First-principles data

W2MoReS8 (P-6m2)
functional: DFT-LDA
magnetic moment per atom: 0.00 Bohr magnetons per atom

WTa2 (Fmmm, orthorhombic), -0.75% [100] uniaxial strain
functional: PET-OMAD-S (machine-learned potential)
mean atomic volume: 16.9 Å³/atom

Pd3Co3Zr2 (P63/mmc, hexagonal)
functional: DFT (PBE)
mean atomic volume: 14.9 Å³/atom

cubic boron phosphide, biaxially strained by +1.5% in the (001) plane
functional: DFT (PBE)
mean atomic volume: 12.0 Å³/atom
measured: unstrained BP (F-43m): volume 11.68 Å³/atom (diffraction)

MoReSe3Te (P3m1)
functional: rev-vdW-DF2
magnetic moment per atom: 0.00 Bohr magnetons per atom

Pt2GeSi (P21/m, monoclinic)
functional: DFT (PBE)
D(E) averaged from about 0.2 eV below to about 0.2 eV above EF: 0.259 states/eV per atom

Ga3InSe3S (P3m1, trigonal)
functional: SevenNet-l3i5+D3(BJ) (machine-learned potential)
heat of formation: -0.57 eV atom⁻¹

Sn3Zn2O8 (C2/m, monoclinic), at 4.5 GPa
functional: DFT (PBEsol)
electron effective mass: 0.23 m_0

SnSSe (P-3m1, trigonal)
functional: GW (G0W0 from PBE)
calculated energy gap: 1.33 eV
measured: SnSSe (alloy, P-3m1): band gap 1.59 eV (nanostructure, diffuse reflectance)

ZnCd2MgTe4 (Cm, monoclinic), biaxially strained by +2% in the (001) plane
functional: DFT (PBE)
E_strain: 4.049 meV atom⁻¹
direction-averaged in-plane stress σip (positive for tension): 0.953 GPa

MoRu11 (R32)
functional: DFT (PBE)
lattice parameter a: 4.725 Å
lattice constant c: 25.85 Å
ρ: 12.04 g/cc
mean distance to the closest neighbouring atom: 2.652 Å

Al2ZnS2Se2 (Cmm2, orthorhombic)
functional: DFT-LDA
electron effective mass: 0.33 m_0